DFT results

Formula, Symmetry, System, Functional, Remark, Result, experimental value
Pb4SiC3, P3m1, -, rev-vdW-DF2, -, cell volume per atom 21.0 Å³/atom, -
Li2TaNbO6, "R3, No. 146", +0.8% biaxial strain parallel to (0001), DFT (PBEsol), -, cell volume per atom 10.6 Å³/atom, -
Rh2CoPtAl4, P4/mmm, -, DFT (PBEsol), -, cell volume per atom 13.0 Å³/atom, -
2H-stannic sulfide, "P-3m1, No. 164", -, PBE+D3(BJ), -, lowest zone-centre optic mode frequency (negative when imaginary) 199.9 cm⁻¹; ε_∞ (isotropic average) 8.362; mean long-wavelength refractive index 2.892, "electronic permittivity 7.6 (in the basal plane), refractive index 2.85 (in the basal plane)"
GeCO4, C2, on the lattice of SiCO4, DFT (PBE), -, average nearest-neighbor distance 1.470 angstrom; average nearest-neighbor distance at the 4-coordinate Ge site 1.768 angstrom, -
PbMn2SeTe2, "Imm2, No. 44", -, MACE-MPA-0 (machine-learned potential), -, enthalpy of formation -0.24 eV per atom, -
Na2TaNbO6, "R3, No. 146", -, MACE-MPA-0 (machine-learned potential), -, K_0 111 GPa, -
Re2Cr, "P-3m1, No. 164", -, DFT (PBEsol), -, electronic density of states near the Fermi level (within about 0.2 eV) 1.031 states/eV per atom; avg. Fermi velocity v_F 4.392 10⁵ m/s, -
Ni9Al2Ge, "P4/mmm, No. 123", -, r2SCAN meta-GGA, doubtful, electronic density of states near the Fermi level (within about 0.4 eV) 0.590 states/eV per atom; electron spin polarization in an energy window around E_F -45.46 %, -
GePbCSn, "Pmm2, No. 25", -, DFT (PBE), -, cell volume per atom 24.6 Å³/atom, -
molybdenum monoarsenide, "I4_1md, No. 109", -, DFT (PBE), -, electronic density of states near the Fermi level (within about 0.2 eV) 0.763 states/eV per atom; avg. Fermi velocity v_F 3.194 10⁵ m/s, -
In3AlGa2As6, "P31m, No. 157", -, SCAN, -, cell volume per atom 25.5 Å³/atom, -
LiC, "Immm, No. 71", -0.75% biaxial strain parallel to (100), GLLB-SC, -, calculated energy band gap 5.85 eV, -
rock-salt rubidium bromide, -, at 3 GPa, PBE+SOC, -, direction-averaged hole mass m_h (harmonic mean) 1.144 m₀, -
Y3TlZnP4, "P-43m, No. 215", -, SevenNet-0 (machine-learned potential), -, lowest zone-centre optic mode frequency (negative when imaginary) 46.37 cm⁻¹, -
Bi2ScSbSe2Te4, -, "free-standing 2D crystal, in-plane strain: +1.5%, biaxial", DFT (PBE), -, direction-averaged hole mass m_h (harmonic mean) 1.007 m₀; energy relative to the unstrained structure 2.951 meV atom⁻¹; mean in-plane 2D stress (positive = tensile) 0.994 N/m, -
TiZrMo4N6, "P3m1, No. 156", -, WC, -, calculated energy band gap 0.00 eV, -
AgLiCaS2, "I-4m2, No. 119", -, PET-OMat-S (machine-learned potential), -, cell volume per atom 23.1 Å³/atom, -
NiCu3Al3, "Cm, No. 8", "uniaxial strain ∥ [010]: -2.25%, transverse dimensions constant", DFT (PBEsol), -, electronic density of states near the Fermi level (within about 0.2 eV) 0.242 states/eV per atom; energy relative to the unstrained structure 3.638 meV atom⁻¹; applied uniaxial stress (σ > 0 for tension) -3.921 GPa, -
CdCl2, R-3m, -, PBE+D2, doubtful: it includes the strain energy of another functional's geometry, enthalpy of formation -1.12 eV per atom, formation enthalpy -389 kJ/mol (298 K)
cubic thallium monobromide, "Pm-3m, No. 221", -, DFT (PBE), -, a-axis length 4.052 angstrom; mass density 7.096 g/cm3; average nearest-neighbor distance 3.509 angstrom, "a = 3.97 Å (cubic), density 7.5 g/cm³ (cubic)"
titanium(IV) telluride, -, free-standing 2D crystal, r2SCAN meta-GGA, -, work function Φ 4.94 eV, -
Mg3Ag2Te4, "P-43m, No. 215", -, PBE+D3(BJ), -, direction-averaged hole mass m_h (harmonic mean) 0.240 m₀; Hill-averaged shear modulus G_H 8.55 GPa; polycrystalline Young's modulus (Hill) 24.00 GPa; elastic stiffness c11 51.91 GPa; elastic stiffness c12 36.75 GPa, -
CoNi2Al6, P-3m1, on the lattice of CoNi2Si6, DFT (PBE), -, electronic density of states near the Fermi level (within about 0.2 eV) 0.489 states/eV per atom, -
Ruddlesden-Popper distrontium titanate, "I4/mmm, No. 139", at 4 GPa, r2SCAN meta-GGA, -, relative volume change -2.659 %, -
InGa4AlP6, "R3, No. 146", -, DFT (PBE), -, calculated energy band gap 1.36 eV, -
Ba2HfTiSe6, P-3m1, +1% uniaxial strain along [0001], DFT (PBEsol), -, mean transverse strain ε_trans -0.146 %, -
Li2Ca4ZnCd, "R-3m, No. 166", -, DFT (PBEsol), -, cell volume per atom 26.9 Å³/atom, -
Li2GeS3, Cc, +3.38% shear strain between [001] and [010], HSE06@PBE, -, calculated energy band gap 3.38 eV, -
SnReS2Te2, "P-6m2, No. 187", -, PBE+D3(BJ), -, mass density 7.574 g/cm3; average nearest-neighbor distance 2.838 angstrom; a-axis length 3.308 angstrom; c-axis lattice parameter 14.44 angstrom; average nearest-neighbor distance at the 6-coordinate Sn site 3.276 angstrom, -
Sn4S2TeSe, Pm, -, rVV10, -, enthalpy of formation -0.47 eV per atom, -
manganese aluminium boride MAB phase, "Cmmm, No. 65", -1.6% strain applied along the [100] axis, DFT (PBE), -, a-axis length 2.845 angstrom; b lattice parameter 11.18 angstrom; c-axis lattice parameter 2.840 angstrom; mass density 5.827 g/cm3; average nearest-neighbor distance 2.000 angstrom; min. B–1NN distance 1.736 angstrom, "Mn2AlB2 (orthorhombic Fe2AlB2-type MAB phase, Cmmm): a = 2.919, b = 11.06, c = 2.901 Å (ceramic, XRD Rietveld refinement, on the paper's own axes)"